DFT (PBEsol) run on LaPdAuSn2 (P4/nmm), +1.5% uniaxial strain along [110] finished: electronic density of states near the Fermi level (within about 0.2 eV) = 0.407 states/eV per atom, strain energy = 1.006 meV/atom, axial stress under uniaxial loading (tensile positive) = 0.956 GPa
DFT (PBEsol) run on Pd2BiTe (P-6m2) finished: calculated energy gap = 0.00 eV
r2SCAN meta-GGA run on OsS2 (Pnnm) finished: V/N = 15.6 Å³ per atom; vs expt.: OsS2 (Pa-3): volume = 14.79 Å³/atom (diffraction)
r2SCAN meta-GGA run on Ag3P11 (Cm), (100) plane strained biaxially by +2% finished: calculated E_g (direct) = 1.381 eV
HSE06 hybrid DFT run on InAl5P2As4 (P3m1), at 1 GPa finished: relative change in volume ΔV/V_0 = -1.256 %
PBEsol+DMFT run on L12 FePt3 (Pm-3m), (001) plane strained biaxially by +1.6% (remark: not the ground state) finished: largest long-lived d-shell local moment in the paramagnetic state = 2.885 μB, largest instantaneous d-shell magnetic moment = 3.029 μB
PET-OMat-S (machine-learned potential) run on Mg3P2O8 (Cmce) finished: lowest zone-center optical phonon frequency (negative if imaginary) = 171.0 1/cm
PET-MAD-S 1.6+D3(BJ) (machine-learned potential) run on C14H30Cl2N4O8 (P1), pressure: 3 GPa (remark: without LO-TO splitting) finished: top zone-centre optical mode = 3497 1/cm
PET-OMat-S (machine-learned potential) run on Fe5BGe2 (I4/mcm), in the unit cell of Fe5BSi2 finished: VRH shear modulus G = 92.61 GPa, VRH Young's modulus = 245.6 GPa, elastic stiffness coefficient c11 = 408.2 GPa, elastic stiffness coefficient c12 = 209.3 GPa, elastic stiffness coefficient c13 = 129.1 GPa, elastic stiffness coefficient c33 = 381.3 GPa
rev-vdW-DF2 run on CaLaIrZn (Amm2) finished: electronic density of states near the Fermi level (within about 0.2 eV) = 0.694 states/eV per atom, Fermi-surface average of v_F = 3.525 10⁵ m/s
DFT (PBEsol) run on CuZnAs (P63mc) finished: electronic density of states near the Fermi level (within about 0.2 eV) = 0.094 states/eV per atom, VRH shear modulus G = 27.26 GPa, VRH Young's modulus = 73.56 GPa, elastic stiffness coefficient c11 = 158.2 GPa, elastic stiffness coefficient c12 = 92.08 GPa, elastic stiffness coefficient c13 = 42.71 GPa
mTASK run on Nb2MnIn (P4/mmm), (001) plane strained biaxially by -1% finished: electronic density of states near the Fermi level (within about 0.2 eV) = 0.605 states/eV per atom, Fermi-surface average of v_F = 4.411 10⁵ m/s
r2SCAN meta-GGA run on Pd5Cu (P4/mmm) finished: electronic density of states near the Fermi level (within about 0.2 eV) = 1.704 states/eV per atom
OFR2 run on TaW2Ru (Fm-3m), in the unit cell of TaW2Ag finished: electronic density of states near the Fermi level (within about 0.2 eV) = 0.868 states/eV per atom
rSCAN run on RbCuC2 (P4/mmm) finished: V/N = 24.9 Å³ per atom; vs expt.: volume = 24.47 Å³/atom (diffraction)
r2SCAN meta-GGA run on Nb6MnTl (Pm-3) finished: bulk modulus = 184 GPa
r2SCAN meta-GGA run on RuNiAu5Al (Pmm2) finished: E_f = 0.08 eV/atom
DFT-LDA run on Pb2RuTaO6 (P4/mmm) (remark: doubtful) finished: E_f = -2.11 eV/atom
r2SCAN meta-GGA run on AgInSn (R3m) finished: unit-cell edge length a = 3.333 Å, cell parameter along the c axis = 21.77 Å, volumetric mass density = 8.118 g/cm3, mean distance to the closest neighbouring atom = 2.968 Å
r2SCAN meta-GGA run on MgHg7S4Se4 (P3m1) (remark: doubtful) finished: E_f = -0.37 eV/atom
PET-OMAD-S (machine-learned potential) run on AlIn3Ga4N6Sb2 (Pm) finished: E_f = -0.16 eV/atom
HSE06 hybrid DFT run on NbRu2Zn (Fm-3m), in the unit cell of WRu2Zn finished: bulk modulus = 280 GPa
PET-MAD-S 1.6 (machine-learned potential) run on Sc2NbMo3 (R-3m) finished: V/N = 18.6 Å³ per atom
MACE-MPA-0 (machine-learned potential) run on CeCuPO (R-3m) finished: E_f = -1.87 eV/atom
DFT (PBEsol) run on Hg4SSe2Te (P-4m2), in the unit cell of Cd4SSe2Te finished: calculated energy gap = 0.00 eV
LAK run on CdAsP (C2) (remark: doubtful: it includes the strain energy of another functional's geometry) finished: E_f = -0.15 eV/atom
HSE06 hybrid DFT run on NaAg2AlH6 (Fm-3m) finished: m_e* = 0.49 mₑ
r2SCAN+D3(BJ) run on CaCuO2 (P21/m), pressure: 6 GPa finished: electronic density of states near the Fermi level (within about 0.2 eV) = 0.232 states/eV per atom
B1WC run on CaSc2Te4 (I422) finished: V/N = 32.6 Å³ per atom
PET-OMat-S (machine-learned potential) run on Al4N2PAs (R3m), (11-20) plane strained biaxially by +3.6% finished: strain energy = 26.38 meV/atom, half-trace of the in-plane stress tensor (compression negative) = 6.801 GPa
HSE06 hybrid DFT run on CoZr4N5 (I4/m), spin-polarized, FM finished: E_f = -1.55 eV/atom
r2SCAN meta-GGA run on BaSrIr2O6 (P3m1) finished: electronic density of states near the Fermi level (within about 0.2 eV) = 0.503 states/eV per atom